Calculated properties

GGA-PBE gives AgO$_{2}$Sc in R$\bar{3}$m (keeping the AgFeO$_{2}$ lattice) a calculated smallest direct gap of 1.898 eV.

PBE+D3 gives ordered Cd$_{0.5}$Zn$_{0.5}$Ga$_{2}$O$_{4}$ in C2/m a calculated smallest direct gap of 0.733 eV.

PBE0@PBE gives AgCl$_{6}$Rb$_{2}$Sb in Fm$\bar{3}$m (ε$_{biax}$ = +2.4% in the (111) plane, all other strains zero) a calculated smallest direct gap of 3.870 eV.

HSE predicts that O$_{6}$SnTi$_{2}$ in C222 has a calculated smallest direct gap of 5.229 eV.

GW (G₀W₀@PBE) gives delafossite CuO$_{2}$Sc in R$\bar{3}$m (+2.4% [0001] uniaxial strain) a calculated smallest direct gap of 3.582 eV. Experiment gives unstrained CuO2Sc (3-layer polytype, R-3m) an optical gap of 3.88 eV (powder, UV-vis absorption spectra).

HSE06@PBE predicts that GeSiN2O in Cm (-1.5% biaxial strain in the (001) plane) has a calculated smallest direct gap of 5.552 eV.

LDA predicts that MgHgZnTe3 in Imm2 (-2% uniaxial strain along [010]) has a calculated smallest direct gap of 0.628 eV.

HSE06@PBE gives ordered ZnS$_{0.5}$Se$_{0.5}$ in P3m1 (+2% [11$\bar{2}$0] uniaxial strain) a calculated smallest direct gap of 2.314 eV.

HSEsol gives ordered PbS$_{0.375}$Se$_{0.625}$ in P2/m a calculated smallest direct gap of 0.555 eV.

HSE06@PBE gives CsPt$_{2}$Se$_{3}$ in R$\bar{3}$m (+1% biaxial strain parallel to (0001)) a calculated smallest direct gap of 1.621 eV.

PBE0@PBE predicts that Sb$_{2}$Se$_{3}$ in Pnma (ε$_{biax}$ = +2% in the (100) plane, all other strains zero) has a calculated smallest direct gap of 1.940 eV. In experiments on unstrained Sb2Se3 (orthorhombic, Pnma), the smallest direct gap is 1.17 eV (298 K).

GW (G₀W₀@PBE) gives O$_{2}$Zr in P4$_{2}$/nmc a calculated smallest direct gap of 5.667 eV. As measured, O2Zr (tetragonal, P42/nmc) has a smallest direct gap of 5.87 eV (film, nanostructure, 5 nm layers in Al2O3 nanolaminate, Al2O3 absorption subtracted, optical transmission and reflection).

HSE predicts that KLaO$_{6}$Zr$_{2}$ in Pmm2 has a calculated smallest direct gap of 5.194 eV.

vdW-DF-cx predicts that CNa$_{2}$SeZn$_{2}$ in P4mm (-1.2% [001] uniaxial strain) has a calculated smallest direct gap of 0.789 eV.

PBE0@PBE predicts that Mg5HgO6 in C2/m has a calculated smallest direct gap of 4.185 eV.

GGA-PBEsol predicts that Al$_{3}$As$_{4}$B in Amm2 (+1.5% biaxial strain parallel to (100)) has a calculated smallest direct gap of 0.262 eV.